r2SCAN predicts that Y2Ni2Al (Immm) has a bulk modulus of 96 GPa.
r2SCAN+U predicts that zircon-type TmCrO4 has a bulk modulus of 151 GPa.
r2SCAN gives silver zinc gallium sulfide (AgZn2GaS4) (I-42m, #121) a bulk modulus of 74 GPa.
r2SCAN+rVV10 gives lithium magnesium bromide (Li2MgBr4) (Cmmm, #65) a bulk modulus of 25 GPa.
r2SCAN+U gives BaMn2O(PO4)2 (C2) a bulk modulus of 66 GPa.
r2SCAN predicts that samarium nickel germanide (SmNi2Ge2) (I4/mmm, #139) has a bulk modulus of 126 GPa.
r2SCAN+U gives Cu2CoSiO5 (C2/m, #12) a bulk modulus of 127 GPa.
Experiment gives TaN (P-6m2) a bulk modulus of 351 GPa (powder, in situ high-pressure X-ray diffraction). r2SCAN gives θ-TaN a bulk modulus of 361 GPa.
r2SCAN predicts that intermetallic Lu3Pt2Ga9 (Immm, #71) has a bulk modulus of 102 GPa.
r2SCAN gives Mn2Ni (Pnma) a bulk modulus of 114 GPa.
r2SCAN predicts that barium mercury oxide (BaHgO2) (R-3m, #166) has a bulk modulus of 52 GPa.
r2SCAN gives Ca2AlCrO5 (Ima2) a bulk modulus of 149 GPa.
r2SCAN+U gives AgAsO4 (C2/c) a bulk modulus of 28 GPa.
PBEsol predicts that intermetallic LaHg2Bi (P4/mmm, #123) has a bulk modulus of 58 GPa.
r2SCAN+U gives barium yttrium iron oxide (Ba2YFe3O8) (P4/mmm, #123) a bulk modulus of 144 GPa.
r2SCAN+rVV10 predicts that calcium silver tin sulfide (CaAg2SnS4) (I-42m, #121) has a bulk modulus of 49 GPa.
r2SCAN gives intermetallic Zr2CoGa8 (P4/mmm, #123) a bulk modulus of 112 GPa.
r2SCAN predicts that AgZn2InPo4 (I-42m, #121) has a bulk modulus of 39 GPa.
PBEsol gives titanium oxide (TiO) (Fm-3m, #225) a bulk modulus of 251 GPa.
r2SCAN gives ruthenium iridium oxide (Ru3IrO8) (Immm, #71) a bulk modulus of 265 GPa.
r2SCAN gives intermetallic RuRh2 (I4/mmm, #139) a bulk modulus of 298 GPa.
r2SCAN gives sodium aluminum titanium oxide (NaAlTi3O8) (Cm, #8) a bulk modulus of 194 GPa.
r2SCAN gives intermetallic Li6MgSn2 (Pnnm, #58) a bulk modulus of 31 GPa.
r2SCAN gives Er2Fe3Al (R-3m) a bulk modulus of 90 GPa.